crystal  symmetry  system  method  remark  calculated band gap E_g [eV]  lab value
Au4Zr  I4/m  at the lattice parameters of TiAu4  HISS  -  0.00  -
AlHBr  Immm  -  r2SCAN  doubtful: it relaxed to a cell whose proportions differ from the given one's by over 8%  1.61  -
BeZn2Se3  Imm2  on the lattice of BeZn2S3  HSE06  -  3.20  -
wurtzite indium monophosphide  -  uniaxial strain ε = -2.4% along [11-20]  HSE06  -  1.35  InP (P63mc): band gap 1.42 eV (nanostructure, 300 K, photoluminescence)
Ir6CoFe2  P-31m  -  HISS  -  0.00  -
RuAsS  P2_1/c  at the lattice parameters of RuAsSe  rev-vdW-DF2  -  0.76  unstrained RuAsS (arsenopyrite type, P21/c): optical gap 1.2 eV (298 K, approximate, diffuse reflectance)
TiSc  P-3m1  2/2 superlattice  r2SCAN  -  0.00  -
Sn2Pd3Mg2  R3m  -  LDA  -  0.00  -
Al3PAs2  I-4m2  +2% (001) biaxial strain  M05-2X  -  3.88  -
Sc4Ba3O9  R-3  +3% (11-20) biaxial strain  DD-r2SCANH  -  5.75  -
Sn2ZrSe5Te  Cm  -  r2SCAN+D3(BJ)  -  0.00  -
β-Co2As2O7  C2/m  at 10 GPa  optB88-vdW+U  -  2.53  -
Mg2KInS4  I-42m  on the lattice of Mg2AgInS4  HSE06  -  3.83  -
Pt2TiS5Se  P3m1  -  HSE06+SOC  -  0.48  -
La2AuZnSi2  P-6m2  -  HSE06  -  0.00  -
In4CN2O  I-42m  -  PBEsol  -  0.00  -
Ge5Sn  I-4m2  -  PBEsol  -  0.00  -
Al3Cu2Ca  P6/mmm  -  r2SCAN+SOC  -  0.00  -
AlMgCa  P4/nmm  at 2 GPa  HSE06  -  0.00  -
K2Ca2SbBi  P4mm  -  PBEsol  -  1.25  -
NiYSi  P4/nmm  -  revTPSS  -  0.00  -
Zn3CaMgTe5  Imm2  -  HSE06  -  2.31  -
FeLaGe3  I4mm  -  HSE06  -  0.00  -
Rb2PdSe2  Immm  -  PBEsol  -  0.84  -
Al2GaAs3  I-4m2  +2.4% (110) biaxial strain  HSE06  -  1.86  -
H2As2ZrO6  P-3m1  -  LDA  -  4.07  -
LiAlSe2 (lithium aluminum diselenide)  I-42d  -  SCAN  -  3.52  LiAlSe2 (Pna21): band gap 3.6 eV (powder, optical band gap)
VAu4  I4/mmm  +3% biaxial strain in the (001) plane, other dimensions held  HSE06  -  0.00  -
PtCaN  P4/mmm  -  WC  -  0.00  -
stannite SnCoAg2S4  -  (100) biaxial strain, ε_∥ = +1.6%, ε_⊥ = 0  PBEsol  -  0.00  -
ScRbGeCl6  P312  -  vdW-DF-cx  -  3.14  -
YPt2Zn  I4/mmm  -  r2SCAN  -  0.00  -